F3 Rb1 Sn1 (space group No. 160); DFT-HSE06; computed minimum direct energy gap: 4.55 eV
Rb3Mg2Cl7 (space group I4/mmm); G₀W₀@r2SCAN (with r2SCAN's spin-orbit coupling added); computed E_g^dir (G0W0+SOC): 8.40 eV; computed energy of the minimum direct gap above E_g in G₀W₀ with SO coupling: 0.30 eV
Al5 Ca2 Si1 (space group No. 123); DFT-PBEsol; density ρ: 2.69 g/cc; electronic density of states at the Fermi level N(E_F): 0.41 per eV per atom
Cd1 In7 Rb1 (space group No. 123); r2SCAN+rVV10, for the best-conducting or the mean polarisation; E_pl of the lowest plasmon mode (best-conducting or average polarization): 10.38 eV
Os3 Sc1 Ti2 (space group No. 123); DFT-r2SCAN; room-temperature resistivity: 5.3 μΩ·cm
Ag1 Mg1 O2 (space group No. 194); a learned potential, which relaxed it where DFT didn't; MLIP equilibrium volume V_0: 12.16 A^3/atom; MLIP formation energy of the MLIP-relaxed structure: -1.309 eV per atom; ML-predicted energy above hull at the ML-relaxed geometry: 288 meV per atom
Ga2 S1 Se2 (space group No. 44); r2SCAN+rVV10; formation energy: -0.73 eV per atom
Cu1 Ga1 S4 Zn2 (space group No. 82); DFT-r2SCAN; computed E_g: 1.64 eV
As1 Pd1 Si1 (space group No. 198); DFT-r2SCAN; net magnetic moment μ: 0.00 μB per atom
Cs3PdClF4 (space group Cmcm); DFT-HSE06; computed E_g: 4.10 eV
InTe (space group R3m); DFT-HSE06; computed E_g: 1.10 eV [observed: InTe (I4/mcm): band gap 0.22 eV (polycrystal, optical absorption)]
Ga1 O3 Sb1 (space group No. 160); DFT-r2SCAN; formation energy: -1.64 eV per atom
LuMgSn (space group I4/mmm); r2SCAN+rVV10; density ρ: 7.32 g/cc; formation energy with respect to competing phases: -62 meV per atom; cohesive energy (E_coh): 3.87 eV per atom; electronic density of states at the Fermi level N(E_F): 0.29 per eV per atom
BaSb2O4 (space group P21/m); DFT-HSE06; computed E_g: 4.14 eV
ZnBe2Br6 (space group Pmm2); rev-vdW-DF2; volume per atom: 25.5 A^3/atom
Br6 Cs2 Ge1 Pb1 (space group No. 225); r2SCAN+rVV10, averaged at 300 K; avg. m_h*: 0.12 m₀
SrAl4O7 (space group C2/c); DFT-r2SCAN; volume per atom: 13.1 A^3/atom [observed: volume 13.03 Å³/atom (diffraction)]
RbZnAsO4 (space group P21); DFT-r2SCAN; net magnetic moment μ: 0.00 μB per atom
Ge2 K4 Si1 Te6 (space group No. 1); DFT-PBEsol; density ρ: 4.09 g/cc
Ba2 Na1 O1 (space group No. 67); DFT-HSE06; computed E_g: 0.00 eV
Li3Al2Nb3O12 (space group R-3); DFT-r2SCAN; density ρ: 4.36 g/cc; formation energy with respect to competing phases: 127 meV per atom; cohesive energy (E_coh): 6.07 eV per atom
K2BaSnTe4 (space group I-42m); r2SCAN+rVV10; volume per atom: 36.8 A^3/atom
F1 O2 Re1 (space group No. 74), wavelength: 633, thickness: 10; DFT-r2SCAN; b* value: 4; CIE 1976 a,b chroma: 5; flat-surface solar absorptance: 32 %; luminous transmittance in daylight (10 nm film): 68 %; spectral width of the hyperbolic region: 0.00 eV; ΔR between polarizations at 633 nm: 59 points
Ba1 N2 Zr1 (space group No. 129); DFT-r2SCAN; CBM effective mass: 0.34 m₀
MgPd4In2Si (space group P4/mmm); DFT-r2SCAN; spectral width of the hyperbolic region: 0.00 eV; CIE 1976 a,b chroma: 19; lightness L*: 78; a* (CIE 1976 L*a*b*): -6; b* value: 18; minimum plasma energy over polarizations: 6.73 eV
F6 Ra2 Sr1 (space group No. 164); DFT-HSE06; formation energy: -3.94 eV per atom
Ba1 Cl5 Cs1 Li2 (space group No. 123); r2SCAN+rVV10 (remark: without LO-TO splitting); highest Γ-point phonon frequency: 387 cm⁻¹
Ba1 Sn1 Sr1 (space group No. 129); r2SCAN+rVV10; density ρ: 4.54 g/cc; formation energy with respect to competing phases: 52 meV per atom; cohesive energy (E_coh): 3.30 eV per atom
hexagonal Ge2Sb2Te5 (space group P-3m1); optB86b-vdW; net magnetic moment μ: 0.00 μB per atom
rhombohedral pyrochlore La3Zn2Sb3O14; DFT-r2SCAN; electron density-of-states effective mass: 0.38 m₀; m*_e along the lightest axis: 0.38 m₀; heaviest principal electron mass: 0.42 m₀; energy separation to the next conduction band at the CBM: 1.16 eV; valence-band DOS effective mass: 3.28 m₀; effective hole mass m_h* along the direction of smallest mass: 1.09 m₀
TaPt6Sb (space group P21/m); DFT-r2SCAN; rms group velocity of electrons at the Fermi energy: 3.24 10⁵ m/s
B1 Ba1 Nd1 O4 (space group No. 38); r2SCAN, of the electrons alone, at long wavelengths; refractive index: 1.870; optical birefringence: 0.039